DFT results

HISS+SOC gives AsHf₆Sn₂ [P-62m] a DOS within ~0.2 eV of E_F of 0.264 states/eV per atom.

PET-OMAD-S (machine-learned potential) predicts that zircon-type HfO₄Si (-0.75% uniaxial deformation along [110]) has a volume per atom of 10.7 Å³ per atom. As measured, unstrained HfO4Si (I41/amd) has a volume of 10.73 Å³/atom (diffraction).

optB88-vdW gives CSn [P6₃mc] (-0.8% uniaxial deformation along [11-20]) a calculated band-gap energy of 1.21 eV.

r2SCAN+rVV10 gives Hf₅Pd₃ [P4/mmm] a DOS within ~0.2 eV of E_F of 0.714 states/eV per atom.

r2SCAN predicts that Fe₂La₃N₆ [I4/mmm] (in the La₃V₂N₆ lattice) has a magnetization M of 0.60 μB per atom.

HSE06 predicts that AgCoW₂ [Pmm2] (at 8 GPa) has a calculated band-gap energy of 0.00 eV.

TASK gives ordered Ba₀.₅Sr₀.₅NbO₃ [Fm-3m] a DOS within ~0.2 eV of E_F of 0.240 states/eV per atom.

PET-MAD-S 1.6 (machine-learned potential) predicts that B₂GaSb₃ [Imm2] has a volume per atom of 21.1 Å³ per atom.

PBEsol+DMFT gives ordered Zr₀.₅Ti₀.₅Co [P4/mmm] (P4/mmm atomic arrangement with 33% mixed pairs) a calculated band-gap energy of 0.00 eV.

r2SCAN gives CoCuSn₄ [I422] a DOS within ~0.2 eV of E_F of 0.556 states/eV per atom.

mBEEF predicts that MnPtS₂ [R-3m] (magnetic moments reversed on every other (0001) plane) has a magnetization M of 0.00 μB per atom.

WC gives Ag [Fm-3m] (+0.75% biaxial strain in the (110) plane) a DOS within ~0.2 eV of E_F of 0.271 states/eV per atom and a mean carrier speed at the Fermi energy of 13.98 10⁵ m/s.

MS0 predicts that As₂La₂Pt [P6₃/mmc] (remark: doubtful: it includes the strain energy of another functional's geometry) has a ΔE_f of -1.50 eV/atom.

SCAN gives Bi₂Rb₂Sc₂Te [I4/mmm] a DOS within ~0.2 eV of E_F of 0.272 states/eV per atom.

HSE06 predicts that HfNb₃Pt₈ [Immm] has a calculated band-gap energy of 0.00 eV.

HSE06 gives BiNaRb₂ [P6₃/mmc] a compression modulus of 12 GPa.

HSEsol predicts that AsMgNaO₄ [I-4] has an effective mass of electrons of 0.47 m0.

EAM (force field) predicts that AlMo₄Ti [C2/m] (+1.5% uniaxial deformation along [001]) has an E_strained − E_unstrained of 2.394 meV per atom and a uniaxial tensile stress (negative in compression) of 3.148 GPa.

LDA gives Cs₂F₆Si [Fm-3m] a volume per atom of 17.8 Å³ per atom. Measurements on it find a volume of 19.52 Å³/atom (diffraction).

WC predicts that CaPbSn2O6 [Fm-3m] (remark: doubtful: it includes the strain energy of another functional's geometry) has an energy relative to the P4/mmm phase of 3.34 meV per atom.

TPSSh gives Ba₅Bi₂OSe [P4/mmm] a calculated band-gap energy of 0.99 eV.

PBEsol predicts that C₃LuN₆Y [R3] (in the LuScC₃N₆ lattice) has a median optical transition energy E_med of 6.483 eV.

MGGAC predicts that ZrIr6Al [P4/mmm] (+1% uniaxial strain along [001]) has a DOS within ~0.2 eV of E_F of 0.749 states/eV per atom.

v2-sregTM gives Fe₆PdPt [Fm-3m] a magnetization M of 2.09 μB per atom.

LAK gives Al₂As₃In₂N [P-4m2] a volume per atom of 22.9 Å³ per atom.

HSE06 gives Co₃CuNb₂ [R-3m] (+2% (10-10) biaxial strain) a DOS within ~0.2 eV of E_F of 0.599 states/eV per atom, an E_strained − E_unstrained of 13.50 meV per atom and a half-trace of the in-plane stress tensor (compression negative) of 8.316 GPa.

PBEsol+DMFT gives HfN₄TiV [Cmc2₁] a largest long-lived d-shell local moment in the paramagnetic state of 0.205 μ_B, a largest instantaneous d-shell moment m_inst of 1.612 μ_B and a m*/m_band of 1.223.

mBEEF gives AgLiMoO₄ [I-4] a calculated band-gap energy of 3.38 eV.

r2SCAN predicts that Mg2PdAl [P4/mmm] (-3.6% uniaxial strain along [100]) has a volume per atom of 16.7 Å³ per atom.

PET-OMat-S (machine-learned potential) gives MgN₄Zr₃ [Pm-3m] a ΔE_f of -1.66 eV/atom.

evGW0@PBEsol predicts that MgO₃Sn₂ [P3m1] has a calculated min. direct gap of 2.714 eV.

MACE-MPA-0 (machine-learned potential) predicts that CoLaNSn [P4/nmm] has a volume per atom of 18.1 Å³ per atom.